CsCuUS3 (Cmcm): calculated and measured properties

Volume
- calculated, r2SCAN+rVV10: 26.07 Å³/atom
- lab: 26.11 Å³/atom (153 K, diffraction)